HfFe6Ge6-type GdMn6Ge6: theory against experiment

Lattice constant c. Calculations give 8.19 Å with PBE+U. In the lab it is 8.184 Å.

Lattice constant a. Calculations give 5.188 Å with PBE+U. Measurements give 5.242 Å.